Computed values

At the r²SCAN level, Hf3NbFe4Sn4 (space group P-43m) shows a volume of 20 Å³/atom.

According to r²SCAN+rVV10, Cu2MgSn3S8 (space group R-3m) has a theoretical band gap of 0.8 eV. As measured, Cu2MgSn3S8 (cubic, Fd-3m) has a band gap of 1.65 eV (powder).

At the r²SCAN+rVV10 level, InAl3Sb4 (space group Pmn2_1) shows a density of 4.66 g/cm³, an energy above competing phases of 8 meV/atom and a cohesive energy of 3.35 eV/atom.

At the HSE06 level, Hf2GeSeS4 (space group R3m) shows a theoretical band gap of 1.0 eV.

At the r²SCAN+rVV10 level, white P (space group P-1) shows a magnetic moment of 0.0 μB/atom.

At the r²SCAN level, Mg2Ti3Pd23 (space group R-3m) shows a magnetic moment of 0.0 μB/atom.

At the r²SCAN level, BaTi(PO4)2 (space group C2/m) shows a density of 3.74 g/cm³, an energy above competing phases of -33 meV/atom and a cohesive energy of 5.99 eV/atom.

At the r²SCAN+U+rVV10 level, Cu9O8(O2) (space group P-1) shows a largest atomic moment of 0.65 μB, a magnetisation of 0.00 T and a lead of parallel spins over the best other order of -47 meV per magnetic atom.

At the r²SCAN level, Hf9Si8N16 (space group P63/mcm) shows a bulk modulus of 176 GPa.

At the r²SCAN level, BaThS2 (space group R-3m) shows a bulk modulus of 75 GPa.

According to HSE06, Cd4PtO6 (space group R-3c) has a theoretical least direct gap of 1.52 eV and a theoretical band gap with spin-orbit coupling of 1.25 eV.

According to r²SCAN, a hydrogen interstitial (H_i) in WMo2GeSi5 (space group Cmmm) (remark: in a cell of 36 atoms) has a binding energy of one added H atom of -1.34 eV and a volume that one added H atom takes up of 3.1 Å³.

According to r²SCAN, the (2 1 1) surface of KTaTeO6 (space group Imma) (remark: may be polar) has a surface energy of 1.1 J/m2.

According to r²SCAN+rVV10, Bi2Cd3OF10 (space group R-3m) has a volume of 14 Å³/atom.

According to r²SCAN+rVV10, Tl2Sr(SeO4)2 (space group R-3m) has a volume of 16 Å³/atom.

At the HSE06 level, Cs2SiF6 (space group Fm-3m) shows a theoretical least direct gap of 9.56 eV.

At the r²SCAN level, MoNiP8 (space group P-31c) shows a magnetic moment of 0.0 μB/atom.

At the r²SCAN level, Ti2AsSe2 (space group R-3m) shows a magnetic moment of 0.0 μB/atom.

According to r²SCAN+rVV10, the (103) surface of AgI (space group I4/mmm) (remark: perhaps lowered by a distortion) has a surface energy of 0.3 J/m2.

At the HSE06 level, ilmenite-type MgGeO3 (space group R-3) shows a volume of 10 Å³/atom. As measured, MgGeO3 (R-3) has a volume of 9.67 Å³/atom (diffraction).

According to the study of a defect (r²SCAN+rVV10, against HSE06's band edges), Ge on As's site in LiBeB5As (space group P21/c) has a defect's formation energy in mid-gap, under the growth that favours it of 0.08 eV.

According to the study of doping limits (r²SCAN, against HSE06's band edges), Pt3SbP5 (space group P3) has a p-type doping limit above the valence-band top of -1.01 eV and a n-type doping limit below the conduction-band bottom of -0.49 eV.

At the r²SCAN level, Sr5In4 (space group Pnma) (remark: the magnetic order is undecided) shows a largest atomic moment of 0.10 μB, a magnetisation of 0.01 T and a size of the spin polarisation at Fermi level of 22 %.

At the r²SCAN level, Na2NbAsO6 (space group Ima2) shows a shear modulus of 72 GPa and a Young's modulus of 183 GPa.

According to r²SCAN, Pd6In2B (space group Fm-3m) has a volume of 15 Å³/atom.

According to r²SCAN, CuGaAl (space group F-43m) has a formation energy of -0.2 eV/atom.

At the r²SCAN+rVV10 level, In5Ge4Se14 (space group C2/m) shows a magnetic moment of 0.0 μB/atom.

According to r²SCAN, RbKLi2Mn4As4 (space group Cm) has a bulk modulus of 22 GPa.

At the r²SCAN level, Re4OsC2 (space group P6_3/mmc) shows a magnetic moment of 0.0 μB/atom.

According to r²SCAN, MnFeSi (space group P-62m) has a density of 6.36 g/cm³, an energy above competing phases of 12 meV/atom, a cohesive energy of 4.53 eV/atom and a states at Fermi level of 0.52 per eV per atom.

At the r²SCAN+D4 level, GaF3 (space group P63/mmc) shows a formation energy of -2.6 eV/atom. In the lab, GaF3 (R-3c) shows a formation enthalpy of -1175 kJ/mol.

According to LDA, Ni3Ru2Al6 (space group Immm) has a volume of 13 Å³/atom.